Computed values

WNbS3Te (space group P3m1), +2.4% biaxial strain parallel to (0001), zero out-of-plane strain by DFT-r2SCAN -> calculated band gap 0.00 eV
InGa2Al3Sb6 (space group Pm) by PBE0@PBE -> calculated band gap 1.93 eV
BiSb3S6, two-dimensional (2D) nanosheet by HSE06@PBE -> calculated band gap 1.25 eV
InGaSe2 (space group P-6m2), +0.8% biaxial strain in the (0001) plane by HSE06@PBE -> calculated band gap 1.09 eV
Sn2CGe (space group P3m1) by r2SCAN+D3(BJ) -> calculated band gap 0.00 eV
YScAlN3 (space group P3m1), uniaxial strain ε = +1.2% along [1-100] by GW (G0W0 from LDA) -> calculated band gap 1.12 eV
KSc3VP4 (space group P-43m), under biaxial strain of +2.4% in the (001) plane by DFT (LDA) -> calculated band gap 0.00 eV
2H-silver, uniaxial strain ε = +1% along [0001] by SCC-DFTB (tight binding) -> calculated band gap 0.00 eV [experimental value: unstrained Ag (Fm-3m): band gap = 0 eV (a metal, no gap)]
HfNb2Mo3N6 (space group P-6m2), ordered, space group P-6m2, 0% unlike pairs by LAK -> calculated band gap 0.00 eV
H-phase Ti2CS, under 8 GPa by revTPSS -> calculated band gap 0.00 eV [experimental value: Ti2CS (MAX phase, P63/mmc) at ambient pressure: band gap = 0 eV (a metal, no gap)]
Sn5Cd3O8 (space group Cm), +2.4% biaxial strain in the (001) plane by DFT (LDA) (remark: doubtful: the gap is so narrow that the bands may be crossed or inverted) -> calculated band gap 0.10 eV
fluorite-type strontium chloride (space group Fm-3m) by DFT-PBE -> calculated band gap 5.22 eV [experimental value: band gap = 7.5 eV (Cl K and L2)]
LaCu5 (space group P6/mmm), in the unit cell of LaCo5 by DFT-r2SCAN -> calculated band gap 0.00 eV [experimental value: unstrained LaCu5 (Haucke compound, P6/mmm): band gap = 0 eV (a metal, no gap)]
MgZnO2 (space group P3m1), under biaxial strain of -1% in the (0001) plane by DFT-PBEsol -> calculated band gap 1.65 eV [experimental value: Mg0.5Zn0.5O (alloy): band gap = 4.5 eV (film)]
Pb3Si5 (space group P3m1), [11-20], [1-100] shear strain component = +1.5% by DFT (LDA) -> calculated band gap 0.00 eV
GdFeO3-type barium zirconium sulfide, under biaxial strain of +1% in the (100) plane by HSE06@PBE -> calculated band gap 1.70 eV [experimental value: unstrained BaZrS3 (Pnma): band gap = 1.78 eV (powder, diffuse reflectance)]
InGa4As5 (space group Imm2) by AM05 (remark: doubtful: the gap is so narrow that the bands may be crossed or inverted) -> calculated band gap 0.10 eV [experimental value: Ga0.8In0.2As (alloy, F-43m): band gap = 1.13 eV (film, 300 K, direct, epitaxial single crystal on (100) GaAs, n = 1e17 to 1e18 cm-3, electroreflectance)]
Ge8SSe7 (space group Cm), ε = -2.25% along [010], all other strain components zero by HSE06@PBE -> calculated band gap 1.06 eV
Cs2Ba2Cl3Br3 (space group P-4m2), in the unit cell of Cs2Pb2Cl3Br3 by HSE06@PBE -> calculated band gap 5.32 eV
Ge4TeSe3 (space group R3m), under 8 GPa by DFT-PBE -> calculated band gap 0.00 eV
hexagonal zinc selenide by PBE0@PBE -> calculated band gap 3.12 eV [experimental value: band gap = 2.8 eV (wurtzite)]
ZnAg3 (space group Cmmm), in the unit cell of AuAg3 by DFT-PBEsol -> calculated band gap 0.00 eV
β-tridymite silica (space group P63/mmc) by revPBE -> calculated band gap 5.65 eV [experimental value: SiO2 (quartz, P3121): band gap = 9.0 eV (approximate)]
cubic SrTiO3 (space group Pm-3m) by DFT-PBEsol -> calculated band gap 1.85 eV [experimental value: band gap = 3.24 eV (powder, diffuse reflectance)]